DFT results

Crystal & Symmetry & Case & experiment & Functional & Remark & Result \\
\hline
copper aluminum oxide & R3m & - & - & MACE-MPA-0 (machine-learned potential) & - & C44 22.64 GPa; ν_VRH 0.366; longitudinal wave velocity of the polycrystalline aggregate 5.915 km/s; polycrystalline transverse sound velocity 2.715 km/s; θ_D from elastic constants 402.8 K \\
LiVNbO4 & P4322 & - & - & r²SCAN & not the ground state & net magnetic moment μ 0.43 μB/atom \\
WMo2 & P-3m1 & (0001) biaxial strain, ε_∥ = +3.6%, ε_⊥ = 0 & - & EAM (force field) & - & lowest zone-centre optic mode frequency (negative when imaginary) 144.4 cm⁻¹ \\
CoPd & R-3m & - & - & GGA-PBEsol & - & volume 12.8 A^3/atom \\
IrCo2 & Immm & biaxial ε_∥ = +4.5%, (010) plane & - & rSCAN & - & calculated band-gap energy 0.00 eV \\
K2PdC2 & P-3m1 & [0001] axis strained uniaxially by +2.4% & - & vdW-DF-cx & - & lowest zone-centre optic mode frequency (negative when imaginary) 55.77 cm⁻¹ \\
MoSi2-type Au2Al & - & pressurized to 4 GPa & - & SevenNet-0 (machine-learned potential) & - & volume 16.5 A^3/atom \\
PbSn4Se5 & I4/mmm & uniaxial strain ∥ [100]: +2.25%, transverse dimensions constant & - & vdW-DF-C09 & - & energy relative to the unstrained structure 4.095 meV/atom; uniaxial stress (tension positive) 2.030 GPa \\
FePtPdNi & Pmmm & - & - & GGA-PBEsol & - & cell length a 3.616 Å; b-axis lattice constant 3.793 Å; unit cell dimension c 3.811 Å; mass per unit volume 13.22 g/cc; mean nearest-neighbour distance 2.620 Å \\
ordered Sc0.5Al0.5N & P4/mmm & - & - & r²SCAN & doubtful; without LO-TO splitting & highest optical phonon frequency at Γ 655 cm⁻¹ \\
beta-iron selenide & P4/nmm & - & - & DFT-LDA & not the ground state; doubtful & lowest zone-centre optic mode frequency (negative when imaginary) 147.9 cm⁻¹ \\
RbKHgO2 & I4mm & [001] axis strained uniaxially by -2.4% & - & GGA-PBE & - & calculated band-gap energy 2.12 eV \\
PdPt3Ge2Si2 & Pm & - & - & GGA-PBE & - & volume 16.1 A^3/atom \\
TiHfCN & P4/mmm & +1% biaxial strain in the (001) plane & - & MS2 & - & density of states within about 0.2 eV of the Fermi energy 0.272 states/eV per atom; ⟨v_F⟩ 7.174 10⁵ m/s; energy relative to the unstrained structure 4.297 meV/atom; average in-plane stress (tensile positive) 6.519 GPa \\
WSSe & Pm & biaxial ε_∥ = -3.6%, (001) plane & - & PBE+D3(BJ) & - & cell length a 5.364 Å; b-axis lattice constant 3.100 Å; unit cell dimension c 12.69 Å; mass per unit volume 9.286 g/cc; mean nearest-neighbour distance 2.430 Å; distance from sulfur to the closest atom in its first coordination shell 2.383 Å \\
HfPtSi & F-43m & - & - & PET-MAD-S 1.6+D3(BJ) (machine-learned potential) & - & bulk modulus B_0 178 GPa \\
ScPb2SbO6 & P4/mmm & pressurized to 4 GPa & - & HSE & - & calculated E_g^dir 3.375 eV \\
Ag4Bi & Ccce & at 1.5 GPa & - & GGA-PBE & - & volume 21.6 A^3/atom \\
YGa2 & P6/mmm & [0001] axis strained uniaxially by -1.5% & - & GGA-PBEsol & - & density of states within about 0.2 eV of the Fermi energy 0.449 states/eV per atom; ⟨v_F⟩ 5.994 10⁵ m/s; energy relative to the unstrained structure 1.472 meV/atom \\
Mn2FeNi9 & Cmmm & -1% biaxial strain in the (001) plane & - & MACE-MPA-0 (machine-learned potential) & - & volume 11.2 A^3/atom \\
MgAg2 & Immm & [001] axis strained uniaxially by -1.5% & - & DFT-LDA & - & volume 16.5 A^3/atom \\
InSbTe3 & P-1 & - & - & PBE+D3(BJ) & - & cell length a 4.260 Å; b-axis lattice constant 7.374 Å; unit cell dimension c 10.09 Å; mass per unit volume 6.693 g/cc; mean nearest-neighbour distance 2.981 Å \\
ordered Mg0.5Zn0.5O & P3m1 & - & - & GGA-PBE & - & average electron effective mass 0.28 m₀ \\
LiCdPtSn & F-43m & - & - & DFT-LDA & - & formation energy from the elements -0.52 eV/atom \\
coloradoite (mercury telluride) & - & strained +3% in shear between [110] and [001] & - & MACE-MPA-0 (machine-learned potential) & - & energy relative to the unstrained structure 2.189 meV/atom; shear stress component 0.634 GPa \\
Ag2GaVTe4 & I-4 & - & - & DFT-LDA & - & volume 28.4 A^3/atom \\
boron nitride & P63/mmc & biaxial ε_∥ = +1%, (0001) plane & BN (hexagonal layered, P63/mmc): smallest direct gap 6.36 eV (film, 300 K, photocurrent excitation spectroscopy) & GW (G0W0 from PBE) & - & calculated E_g^dir 5.187 eV \\
InVP2Cl2 & Pm & - & - & rev-vdW-DF2 & - & net magnetic moment μ 0.33 μB/atom \\
TiSiC2 & P3m1 & in the HfSiC2 lattice & - & GGA-PBEsol & - & hole effective mass m_h* harmonically averaged over directions 0.709 m₀ \\
ordered In0.25Ga0.25Al0.5N & R3m & - & - & GGA-PBE & - & cell length a 3.246 Å; unit cell dimension c 32.12 Å; mass per unit volume 5.007 g/cc; mean nearest-neighbour distance 1.940 Å \\
LuAP & Imma & strained +1.5% in shear between [100] and [010] & - & r²SCAN & - & hole effective mass m_h* harmonically averaged over directions 1.104 m₀; energy relative to the unstrained structure 0.673 meV/atom; shear stress component 1.485 GPa \\
nickel iodide & C2/m & - & - & rVV10 & - & volume 29.6 A^3/atom \\